Computed values

trigonal ordered Ge0.5Si2Sn0.5C2 (P3m1), under an applied pressure of 6 GPa
functional: r2SCAN+rVV10
mean atomic volume: 13 Å³/atom

AlAg (R-3m)
functional: r²SCAN
volumetric mass density: 6.834 g cm⁻³
average nearest-neighbor distance: 2.790 Å
a: 2.916 Å
c-axis lattice parameter: 13.35 Å
average distance from the Ag site to its 12 nearest neighbors: 2.853 Å

tetragonal ordered W0.875Mo0.125 (P-4m2)
functional: GFN1-xTB (tight binding)
mean atomic volume: 18 Å³/atom

WSeTe, 2D form, uniaxial strain εxx = +1%, x ∥ shortest lattice vector
functional: GGA-PBEsol
a: 3.414 Å
length of lattice vector b: 5.819 Å
average nearest-neighbor distance: 2.581 Å
distance between the outermost atomic planes: 3.759 Å
shortest W–X distance (X in the first shell): 2.519 Å
distance from tungsten to the furthest atom in its first coordination sphere: 2.716 Å

BaCaTi2O6 (P4/mmm)
functional: RPBE
theoretical lowest direct bandgap: 2.068 eV

tetragonal NiCoFe (I4mm)
functional: EAM (force field)
mean atomic volume: 11 Å³/atom

tetragonal Ni3Co4Mn (P-4m2)
functional: GGA-PBE
a: 3.550 Å
c-axis lattice parameter: 7.052 Å
volumetric mass density: 8.720 g cm⁻³
average nearest-neighbor distance: 2.477 Å

tetragonal Zr2HfS6 (I4/mmm)
functional: MACE-MPA-0 (machine-learned potential)
remark: without LO-TO splitting
highest optical phonon frequency at Γ: 280 cm-1

Heusler MnCo2Sb (Fm-3m)
functional: SevenNet-l3i5 (machine-learned potential)
mean atomic volume: 14 Å³/atom

simple cubic Ge (Pm-3m)
functional: GGA-PBE
mean atomic volume: 20 Å³/atom
lab value: Ge (Fd-3m): volume 22.64 Å³/atom (298 K, diffraction)

Co3NiSi8 (C2/m), +1% uniaxial strain along [010]
functional: r²SCAN
a: 12.48 Å
length of lattice vector b: 3.799 Å
c-axis lattice parameter: 6.488 Å
volumetric mass density: 5.049 g cm⁻³
average nearest-neighbor distance: 2.294 Å
shortest Co–X distance (X in the first shell): 2.284 Å

alpha-GaN, -1.5% equibiaxial strain in (0001)
functional: r2SCAN+D3(BJ)-ATM
theoretical energy gap: 2.5 eV
lab value: unstrained GaN (2H, P63mc): band gap 3.39 eV (300 K)

Ba2ZrTiO6 (P4mm), -2% biaxial strain in the (110) plane
functional: GGA-PBEsol
frequency of the lowest Γ-point optical mode (negative values denote imaginary frequencies): 74.16 cm-1

monoclinic Al4PtTi3 (Pm)
functional: PET-OMAD-S (machine-learned potential)
remark: without LO-TO splitting
highest optical phonon frequency at Γ: 374 cm-1

HfMoWTiO8 (Pmmm), -2% biaxial strain in the (100) plane
functional: GGA-PBE
remark: doubtful
total magnetic moment per atom: 0.0 μ_B/atom

trigonal SiC (P3m1)
functional: GGA-PBEsol
mean atomic volume: 10 Å³/atom
lab value: SiC (R3m): volume 10.35 Å³/atom (diffraction)

cubic SnSrO3 (Pm-3m)
functional: PET-OMAD-S (machine-learned potential)
mean atomic volume: 13 Å³/atom
lab value: SnSrO3 (Pnma): volume 13.07 Å³/atom (diffraction)

SnGe3Te4 (Cmmm)
functional: MACE-MPA-0 (machine-learned potential)
mean atomic volume: 28 Å³/atom

tetragonal ZnCd2Se3 (I-4m2), -3% biaxial (001) strain at constant perpendicular cell length
functional: GGA-PBE
electron effective mass m*: 0.07 m_0

Gd3ZrBi5 (P63/mcm)
functional: PBE+U
total magnetic moment per atom: 0.8 μ_B/atom

cubic FeCo3 (Pm-3m)
functional: GGA-PBEsol
DOS near EF (about ±0.2 eV): 1.116 states/eV per atom
mean Fermi speed: 2.925 10⁵ m/s
spin polarisation of the electronic states near the Fermi level: -53.71 %
GH: 97.70 GPa
VRH-averaged elastic modulus E: 255.5 GPa
elastic stiffness constant C11: 290.9 GPa

monoclinic ordered PdNiSi0.5Ge1.5 (Pm), uniaxial strain ∥ [100]: +3%
functional: r²SCAN
distance from silicon to the furthest atom in its first coordination sphere: 2.734 Å
strain averaged over the two transverse directions: -1.157 %

tetragonal Nb3Mo3CN5 (P4mm)
functional: PET-OMat-S (machine-learned potential)
remark: without LO-TO splitting
highest optical phonon frequency at Γ: 631 cm-1

tetragonal InCd2SbO2 (I4/mmm)
functional: LDA
DOS near EF (about ±0.2 eV): 0.145 states/eV per atom